How well do first-principles methods describe C3H12N12O3 (P-1)?

Volume
- calculated, r2SCAN+rVV10: 8.54 Å³/atom
- experiment: 8.93 Å³/atom (100 K, diffraction)
- experiment: 9.20 Å³/atom (296 K, diffraction)